With HSEsol, we obtain for Cu₁₁Nb₄Te₁₆Tl in No. 121 a calculated band gap with spin-orbit coupling of 1.05 eV, a density of 6.18 g/cm³ and an energy above competing phases of 60 meV/atom.

With r²SCAN+U, we obtain for C₁₆Co₁₅O₄₈Pb in No. 148 a bulk modulus of 126 GPa.

Calculations on the (001) surface of Mg4SiS6 in Cc with r2SCAN yield a surface energy of 0.58 J/m².

With r²SCAN+rVV10, we obtain for Nb₄Se₁₀W in No. 160 (remark: the magnetic order is undecided) a largest atomic moment of 0.53 μB, a magnetisation of 0.12 T, a size of the spin polarisation at Fermi level of 67 % and a lead of parallel spins over the best other order of 0.0 meV per magnetic atom.

With r2SCAN, we obtain for Ir₄La₈Sr in No. 87 a net moment of 0.00 μB per atom.

Calculations on B19 IrW with r2SCAN yield a shear modulus of 197 GPa and a Young's modulus of 499 GPa.

Calculations on a neutral Cu vacancy in Cu2CdGeTe4 in I-42m with r²SCAN+rVV10 yield a change of the net moment by a vacancy of 0.00 μB.

Calculations on AsBeO₄Tl in No. 33 with r2SCAN yield a net moment of 0.00 μB per atom.

With vdW-DF-cx, we obtain for SbSiTe₃ in No. 148 an energy of formation of -0.09 eV per atom.

Calculations on Ba₃O₄Zn in No. 167 with r²SCAN+rVV10 yield a volume of 18.4 Å³ per atom.

Calculations on Co₃MnScZr in No. 160 with r2SCAN yield an energy of formation of -0.26 eV per atom.

With TASK, we obtain for Ga₂OY₄ in No. 11 a calculated band gap of 0.00 eV.

Calculations on the (010) surface of Sr2PO3N in Pnma with r2SCAN yield a surface energy of 0.92 J/m².

With r2SCAN, we obtain for Fe₈RuSe₁₅ in No. 146 a volume of 16.0 Å³ per atom.

With r²SCAN+D4, we obtain for I₂Se₂V in No. 12 a barrier to sliding of 0.73 meV/Å².

With r2SCAN, we obtain for Al₁₅Ga₃₂O₇₂Tl in No. 143 a volume of 9.4 Å³ per atom.

Calculations on the (114) surface of Mn3Al5 in I4/mmm with r2SCAN yield a work function of 4.46 eV.

With the study of a defect in HSE06 (with r²SCAN+rVV10's lattice and size correction), we obtain for Cl on Se's site in BiSbSe3 in Pnma a defect's acceptor level by HSE06, above the valence-band top of 1.36 eV, a defect's deepest level by HSE06, from the nearer band edge of 0.08 eV and a Cl's donor level below the conduction-band bottom, by HSE06 of 0.08 eV.

Calculations on CdCu₂GeS₃Te in No. 8 with r²SCAN with spin-orbit coupling yield a spin splitting at the conduction edge in r2SCAN of 8 meV, a linear coefficient of the conduction edge's spin splitting in r2SCAN of 0.49 eV Å, a share of Rashba's pattern in the conduction edge's spins in r2SCAN of 99 %, a share of the conduction edge's spins on one axis in r2SCAN of 59 %, an overall share of the conduction edge's spins on one axis in r2SCAN of 59 % and a valley splitting of the valence edge in r2SCAN of 0.000 meV.

Calculations on LaNbSi in No. 129 with PBEsol yield a calculated band gap of 0.00 eV.

Calculations on an Ag_Mg center in wurtzite-derived Mg₂N₃P with r²SCAN, against HSE06's band edges yield a defect's acceptor level, above the valence-band top of 1.52 eV and a defect's deepest level, from the nearer band edge of 1.52 eV.

With r²SCAN+rVV10, we obtain for the (102) surface of CdGa₄S₈Zn in No. 81 a surface energy of 0.75 J/m².

Calculations on the (010) surface of Lu3BC3 in Cmcm with r2SCAN yield a work function of 3.30 eV.

With r2SCAN, we obtain for the (100) surface of HfIr₃Mg₂ in No. 65 a surface energy of 2.19 J/m².

With PBEsol ΔSCF, scaled to measurement, we obtain for BaN₂Si in No. 64 an estimated energy of Ce³⁺'s lowest 4f-5d absorption of 3.32 eV.

Calculations on AgGa₅Se₈ in No. 111 with DD-RSH-CAM with spin-orbit coupling yield a calculated band gap of 1.83 eV.

With r²SCAN+rVV10, against HSE06's band edges, we obtain for an Alᵢ center in HgMg₃Te₄ in No. 215 a defect's donor level, below the conduction-band bottom of 0.31 eV and a defect's acceptor level, above the valence-band top of 1.77 eV.

With r2SCAN, we obtain for the (111) surface of Fe₃Pt₃V₂ in No. 47 a surface energy of 2.24 J/m².

With r2SCAN, we obtain for the (100) surface of Ba4As3 in I-43d a surface energy of 0.33 J/m².

With r²SCAN+U, we obtain for Mn₂O₇PV in No. 8 a net moment of 0.91 μB per atom.

With RPBE, we obtain for the (001) surface of Tm2Rh3Ge5 in C2/c an adsorption energy of whole CO2 in RPBE of -0.32 eV.

With r2SCAN, we obtain for Cu₂DyGa₂ in No. 129 an energy of formation of -0.49 eV per atom.